Simulation summary

HSE06 predicts that Ag2HgCl2Br2 in C2 (+1.12% shear strain between [001] and [010]) has a calculated band gap of 2.6 eV.
HSE06 gives NbZr<sub>2</sub>C in Cmcm, No. 63 (+3% biaxial strain in the (010) plane) a calculated band gap of 0.0 eV.
HSE06 predicts that MgBeCd4Se2Te4 in C2 (+2% uniaxial strain along [010], other dimensions held) has a calculated band gap of 1.7 eV.
DSH gives ilmenite-type lithium tantalate in R-3, No. 148 a calculated band gap of 7.5 eV. In the lab, LiTaO3 (R3c) shows a band gap of 4.71 eV (UV absorption edge).
evGW@r2SCAN predicts that ScNaTe<sub>2</sub> in P-3m1, No. 164 has a calculated band gap of 2.5 eV. Measurements on ScNaTe2 (R-3m) find a band gap of 1.2 eV (powder, optical absorption).
N12 predicts that BaVN<sub>3</sub> in Cmcm, No. 63 (at 4 GPa) has a calculated band gap of 0.0 eV.
N12-SX gives NaFeS<sub>3</sub> in R-3, No. 148 (-2% biaxial strain in the (0001) plane) a calculated band gap of 0.0 eV.
HISS gives BaBi<sub>2</sub>S<sub>6</sub> in P-31m, No. 162 a calculated band gap of 1.2 eV.
HSE06 gives Hf<sub>2</sub>TiGeC<sub>4</sub> in P3m1, No. 156 (on the lattice of Hf2TiSiC4) a calculated band gap of 1.6 eV.
HSE06 gives ZrCuSi in P-6m2, No. 187 a calculated band gap of 0.0 eV.
HSE06 gives InGa3SbAs3 in Amm2 a calculated band gap of 0.7 eV.
PBEsol predicts that LaNiSb<sub>2</sub> in P4/nmm, No. 129 (-0.5% biaxial strain in the (110) plane) has a calculated band gap of 0.0 eV.